DFT results

DFT (PBEsol) run on SnCd6AlZr10 (P-31m) finished: ΔE_f = -0.16 eV/atom
SevenNet-0+D3(BJ) (machine-learned potential) run on Al8P5As3 (Pm) finished: Voigt–Reuss–Hill shear modulus = 31.52 GPa, Hill-averaged Young's modulus = 84.54 GPa
PBE+D3(BJ) run on VSe2 (P-3m1), on the lattice of VS2 finished: average DOS within approximately ±0.2 eV of the Fermi level = 0.662 states/eV per atom, average band velocity magnitude at E_F = 3.802 10⁵ m/s
DFT (PBEsol) run on FeMoGe (P-62m) (remark: not the ground state) finished: volumetric mass density = 9.321 g/cm3, average nearest-neighbor distance ⟨d_NN⟩ = 2.435 Å, cell parameter a = 6.123 Å, c-axis length = 3.695 Å, avg. NN distance at the Mo site (11 neighbors) = 2.740 Å
DFT (PBE) run on GaScAlN3 (I4mm) (remark: doubtful) finished: electron effective mass = 0.26 m_e
MACE-MPA-0 (machine-learned potential) run on NaRbH2O2 (Pm) finished: V/N = 17.5 Å³/atom
PBE+D3(BJ) run on Al3B5As8 (P3m1) finished: V/N = 16.4 Å³/atom
AM05 run on rock-salt thallium bromide (Fm-3m) finished: V/N = 36.1 Å³/atom; vs observed: TlBr (Pm-3m): volume 31.52 Å³/atom (diffraction)
DFT (PBEsol) run on AgMo (Cmmm), biaxially strained by +1.6% in the (001) plane finished: longest Ag–X distance (X = first-shell neighbor) = 2.919 Å, out-of-plane strain ε_⊥ for the (001) orientation = -1.655 %
DFT (PBEsol) run on VTa6SiC4 (P-6m2) finished: ΔE_f = -0.49 eV/atom
optB88-vdW run on Ca2CdSnH8 (P4mm) finished: average DOS within approximately ±0.4 eV of the Fermi level = 0.049 states/eV per atom
DFT-LDA run on wurtzite GaN (P63mc), at 10 GPa finished: ΔH relative to P63/mmc = -228.1 meV atom⁻¹
DFT (PBE) run on HfZrO4 (P21) finished: electron effective mass = 1.52 m_e
r2SCAN+D3(BJ) run on MgZnO2 (R3m) finished: computed smallest valence-to-conduction band gap at the same k-point = 2.131 eV; vs observed: MgZnO2 (alloy, P63mc): band gap 4.5 eV (film)
DFT (PBEsol) run on MgCuNi (P3m1), at the lattice parameters of NiCuIn finished: average DOS within approximately ±0.2 eV of the Fermi level = 0.617 states/eV per atom
DFT (PBEsol) run on Zn2NiPd (P4/mmm), +1.6% axial strain in the [110] direction finished: computed bandgap = 0.00 eV
vdW-DF-cx run on GeSb2S4, sheet, -0.5% biaxial strain in its plane (remark: doubtful) finished: ionisation energy = 5.94 eV
PET-MAD-S 1.6+D3(BJ) (machine-learned potential) run on Mo3WS4Se4 (P3m1), -3% axial strain in the [11-20] direction finished: strain energy = 11.09 meV atom⁻¹, uniaxial stress (tension positive) = -6.276 GPa
DFT (PBE) run on TiPdSi2 (Pmn21) finished: V/N = 14.6 Å³/atom
GFN1-xTB (tight binding) run on AlIn2P2As (P3m1) finished: V/N = 24.8 Å³/atom
DFT-LDA run on molybdenum diphosphide (C2/m), biaxially strained by +3% in the (001) plane finished: average DOS within approximately ±0.2 eV of the Fermi level = 0.332 states/eV per atom
r2SCAN meta-GGA run on SnPbNa2 (P63/mmc) finished: ΔE_f = -0.17 eV/atom
DFT-LDA run on Na2BiAsSnS6 (P3) finished: V/N = 22.4 Å³/atom
DFT (PBE) run on PdK2C2 (P-3m1), under uniaxial strain of +2.4% in the [0001] direction, other dimensions fixed finished: average nearest-neighbor distance ⟨d_NN⟩ = 2.139 Å, shortest center-to-vertex distance in the C coordination polyhedron = 1.279 Å, longest C–X distance (X = first-shell neighbor) = 1.279 Å
GLLB-SC run on CdMgTe2 (P-4m2), -0.8% axial strain in the [001] direction finished: computed bandgap = 2.53 eV
PBE+D3(BJ) run on In2STe2, sheet finished: average DOS within approximately ±0.2 eV of the Fermi level = 0.298 states/eV per atom
DFT (PBE) run on Mg3SnO4 (C2/m), on the lattice of Mg3ZnO4 finished: average nearest-neighbor distance ⟨d_NN⟩ = 2.040 Å, avg. NN distance at the Sn site (6 neighbors) = 2.331 Å
vdW-DF run on Ti2N2O (Cmc21) finished: V/N = 17.0 Å³/atom
HSE03 run on Ti3SrBa2O9 (Cmmm), -3.6% axial strain in the [010] direction finished: computed smallest valence-to-conduction band gap at the same k-point = 2.959 eV
r2SCAN meta-GGA run on Pd2Hf (I4/mmm), biaxially strained by +2.4% in the (001) plane finished: lowest Γ-point phonon frequency excluding acoustic modes (imaginary reported as negative) = 121.9 1/cm
DFT (PBEsol) run on rock-salt ScC (Fm-3m) finished: C44 = 57.09 GPa, isotropic Poisson ratio (VRH) = 0.293, polycrystalline P-wave velocity = 8.417 km/s, transverse sound velocity v_t of the polycrystalline aggregate = 4.556 km/s, Debye temperature from elastic constants = 652.7 K
DFT (PBE) run on titanium orthosilicate (Cmmm), at the lattice parameters of SiGeO4 (remark: doubtful) finished: average ε_∞ = 5.618, n_∞ (orientational average) = 2.370